formula	symmetry	system	measured	method	result
La2Nb2SiO9	C2/m	-	-	r2SCAN-L	calculated band gap 0.31 eV
AgI4Li2Na	Ama2	-	-	PET-MAD-S 1.6+D3(BJ) (machine-learned potential)	volume 34.6 Å³/atom
hexagonal La2O3	P-3m1	-	La2O3 (Ia-3): volume 18.62 Å³/atom (diffraction)	HSE06	volume 16.3 Å³/atom
IrLa2	R-3m	-	-	LDA	density of states within about 0.2 eV of the Fermi level 1.020 states/eV per atom; mean Fermi velocity 3.959 10⁵ m/s
GdIn2	P6/mmm	-	-	MACE-MPA-0 (machine-learned potential)	energy of formation -0.44 eV/atom
F6PtSr	Fm-3m	(001) biaxial strain, ε = +1.5%	-	HSE06	calculated band gap 4.85 eV
MoPt2W	P4/mmm	-	-	LDA	energy of formation -0.26 eV/atom
MgAg2SiSe4	I-42m	-	-	r²SCAN	mean electron mass 0.17 m_e